{"compound": "tetragonal Zr2BaPbO6", "space_group": "No. 123", "system": "-1% uniaxial strain parallel to [100]", "method": "PET-MAD-S 1.6 (machine-learned potential)", "energy difference ΔE with respect to the unstrained lattice [meV atom⁻¹]": 1.344, "longitudinal stress in uniaxial tension (+) or compression (−) [GPa]": -2.972}
{"compound": "trigonal Mo3NbN4", "space_group": "No. 164", "method": "DFT-PBE", "crystal density [g/cc]": 8.824, "average nearest-neighbor distance ⟨d_NN⟩ [Å]": 2.189, "a [Å]": 2.879, "unit cell dimension c [Å]": 22.90}
{"compound": "tetragonal TiZrCa2O6", "space_group": "No. 123", "system": "under 9 GPa pressure", "method": "DFT-PBE", "a [Å]": 3.968, "unit cell dimension c [Å]": 7.870, "crystal density [g/cc]": 4.225, "average nearest-neighbor distance ⟨d_NN⟩ [Å]": 2.095, "d_min(Ti–first shell) [Å]": 1.875, "longest center-to-vertex distance in the Ti coordination polyhedron [Å]": 1.984}
{"compound": "hexagonal Li3Cl2Br", "space_group": "No. 187", "method": "MACE-MPA-0 (machine-learned potential)", "volume [Å³/atom]": 19}
{"compound": "trigonal AlAuLu2Se5", "space_group": "No. 156", "method": "TPSS", "N(E) within ~0.2 eV of E_F [states/eV per atom]": 0.152}
{"compound": "I-AuBr", "space_group": "No. 141", "system": "(110) biaxial strain, ε = -1%", "measured": "unstrained AuBr (I41/amd): volume = 27.85 Å³/atom (diffraction)", "method": "PBE+D3(BJ)", "volume [Å³/atom]": 28}
{"compound": "Hf4Zr4C3N5", "space_group": "Cm", "system": "+5.4% shear strain between [100] and [010]", "method": "PET-MAD-S 1.6 (machine-learned potential)", "energy difference ΔE with respect to the unstrained lattice [meV atom⁻¹]": 21.03, "shear stress [GPa]": 10.22}
{"compound": "cubic BaTiO3", "space_group": "Pm-3m", "measured": "band gap = 3.41 eV (thermal gap from high-temperature equilibrium conductivity (above 600 C), conductivity minimum vs PO2)", "method": "DFT-HSE06", "computed E_g (direct) [eV]": 3.215}
{"compound": "hexagonal LaAs", "space_group": "No. 194", "system": "wurtzite input cell", "measured": "LaAs (Fm-3m): volume = 29.09 Å³/atom (diffraction)", "method": "MACE-MPA-0 (machine-learned potential)", "volume [Å³/atom]": 35}
{"compound": "rhombohedral AlFeBi2O6", "space_group": "No. 146", "method": "DFT-PBE", "remark": "doubtful: it includes the strain energy of another functional's geometry", "E_form [eV atom⁻¹]": -1.6}
{"compound": "orthorhombic Ni6FeV", "space_group": "No. 65", "method": "DFT-PBEsol", "computed band gap E_g [eV]": 0.0}
{"compound": "tetragonal MnIrSr3O7", "space_group": "No. 107", "method": "PBE+U", "magnetic moment [μB/atom]": 0.3}
{"compound": "ilmenite-type SnZnO3", "space_group": "No. 148", "system": "ε_biax = +1.5% in the (0001) plane, all other strains zero", "method": "PET-OMat-S (machine-learned potential)", "remark": "without LO-TO splitting", "highest optical phonon frequency at Γ [cm-1]": 559}
{"compound": "Na3As-type Na3Sb", "system": "(0001) biaxial strain, ε = -1.5%", "method": "WC", "hole conductivity effective mass (directional harmonic mean) [m_e]": 0.206, "energy difference ΔE with respect to the unstrained lattice [meV atom⁻¹]": 2.447, "average in-plane stress (σ_xx + σ_yy)/2 (tensile > 0) [GPa]": -0.907}
{"compound": "rhombohedral In3ScFe2S8", "space_group": "No. 166", "system": "(0001) biaxial strain, ε = +1.5%", "method": "DFT-r2SCAN", "N(E) within ~0.4 eV of E_F [states/eV per atom]": 0.344, "spin polarization near the Fermi level [%]": -99.92, "maximum local spin moment [μB]": 3.454}
{"compound": "trigonal TiWCN", "space_group": "No. 164", "system": "(0001) biaxial strain, ε = -1.5%", "method": "SevenNet-l3i5 (machine-learned potential)", "volume [Å³/atom]": 10}